Calculated properties

Na5LiTe6 (P-62m, no. 189) was studied in PBEsol, where its volume equals 30.3 Å³/atom.

ordered Ge0.25Si0.75O2 (C2, no. 5) ([010] axis strained uniaxially by +1.6%) was studied in r²SCAN, where its longest distance from O to its first shell of neighbours equals 1.739 Å and its mean transverse strain equals 0.001 %.

In the lab, unstrained SnO2 (tetragonal, P42/mnm) shows a band gap of 3.6 eV. rutile tin dioxide ((001) biaxial strain, ε = -1%) was studied in HSEsol, where its calculated smallest direct gap equals 2.350 eV.

Within non-SCC DFTB (tight binding), BN (F-43m) (+2.4% uniaxial strain along [110]) is found to have a lowest optical phonon at the zone centre (negative if imaginary) of 772.8 cm⁻¹.

A two-dimensional crystal of ordered Hf0.8Zr0.2S2 was studied in LAK, where its electron affinity equals 5.06 eV.

ordered Si0.5Ge0.5 (P-3m1, no. 164) (uniaxial ε_[0001] = -4.5%, ε_⊥ = 0) was studied in PBEsol, where its lowest optical phonon at the zone centre (negative if imaginary) equals 50.26 cm⁻¹.

Experiment gives unstrained KI (B1, Fm-3m) a refractive index of 1.6666 (at 589 nm). Experiment gives unstrained KI (Fm-3m) an electronic permittivity of 2.62. Within PBEsol, potassium iodide (Fm-3m, no. 225) ([110] axis strained uniaxially by -1.5%) is found to have a lowest optical phonon at the zone centre (negative if imaginary) of 98.37 cm⁻¹, a mean electronic relative permittivity of 2.957 and a long-wavelength refractive index (mean over directions) of 1.720.

Within PBE, rock salt lead telluride ((001) biaxial strain, ε = +1%) is found to have an energy relative to the unstrained cell of 2.278 meV/atom and a mean in-plane stress, positive in tension of 1.032 GPa.

Within rev-vdW-DF2, MoReS2Se2 (P-6m2, no. 187) ([11-20] axis strained uniaxially by +1.5%) is found to have a density of states within about 0.2 eV of the Fermi level of 0.427 states/eV per atom.

Ba2TiPbO6 (Amm2) was studied in HSE06, where its calculated smallest direct gap equals 2.534 eV.

Within LDA, GeBiSb3Se7 (P3m1, no. 156) is found to have a volume of 24.9 Å³/atom.

Within PBE+D3(BJ), calcium fluoride (P4/mmm, no. 123) (remark: doubtful: it includes the strain energy of another functional's geometry) is found to have an energy relative to the Pnma structure of 203.4 meV/atom.

Hf2PtNiGe2 (P-4m2, no. 115) (+2% biaxial strain parallel to (001), zero out-of-plane strain) was studied in PBE (remark: without LO-TO splitting), where its highest zone-center phonon equals 215 cm-1.

A two-dimensional crystal of ordered WSe1.5S0.5 (uniaxial strain of +1% parallel to the shortest primitive vector) was studied in HSE06@PBE, where its calculated band gap equals 2.03 eV.

Ca5CdO6 (Cm, no. 8) was studied in PBE+D3(BJ) (remark: doubtful), where its hole mass (harmonic mean over directions) equals 2.019 m_e.

ordered SnS1.75Te0.25 (R3m, no. 160) ((0001) biaxial strain, ε = +2%) was studied in SevenNet-l3i5 (machine-learned potential), where its volume equals 26.5 Å³/atom.

Measurements on Sr2MoO4 (K2MgF4 type, I4/mmm) at ambient pressure find a = 3.92, c = 12.84 Å. Within PBEsol, layered perovskite Sr2MoO4 (I4/mmm) (at 8 GPa) is found to have a lattice constant a of 3.825 Å, a lattice constant c of 12.60 Å, a density of 6.040 g/cm³, a mean distance to the nearest neighbour of 2.084 Å, a shortest distance from O to its first shell of neighbours of 1.912 Å and a longest distance from O to its first shell of neighbours of 2.076 Å.

La5Sn3 (P6_3/mcm, no. 193) was studied in PET-OMat-S (machine-learned potential), where its elastic constant C44 equals 23.39 GPa, its Poisson's ratio (Hill average) equals 0.273, its longitudinal speed of sound in a polycrystal equals 3.371 km/s, its transverse speed of sound in a polycrystal equals 1.884 km/s and its elastic Debye temperature equals 192.1 K.

CoPdSi2 (P2_1, no. 4) was studied in MACE-MPA-0 (machine-learned potential), where its shear modulus (Hill average) equals 55.56 GPa, its Young's modulus (Hill average) equals 152.4 GPa, its Poisson's ratio (Hill average) equals 0.371, its longitudinal speed of sound in a polycrystal equals 6.035 km/s, its transverse speed of sound in a polycrystal equals 2.732 km/s and its elastic Debye temperature equals 396.7 K.

Experimentally, Mg0.5Zn0.5O (alloy, P63mc) has a band gap of 4.5 eV (film). ordered Mg0.5Zn0.5O (R-3m, no. 166) was studied in HSE06@PBE, where its calculated band gap equals 4.46 eV.

Cd3SeTe2 (Imm2, no. 44) ((010) biaxial strain, ε = +0.75%) was studied in bond-order (force field), where its volume equals 32.0 Å³/atom.

WVO4 (Cmmm, no. 65) was studied in PBEsol, where its magnetic moment equals 0.34 μB/atom.

As measured, Ga0.5In0.5P (alloy, F-43m) has a band gap of 1.9 eV (295 K). ordered Ga0.5In0.5P (P3m1, no. 156) was studied in LDA, where its calculated band gap equals 0.62 eV.

A two-dimensional crystal of gallium telluride (isotropic in-plane strain of -1%) was studied in r²SCAN, where its electron affinity equals 3.67 eV.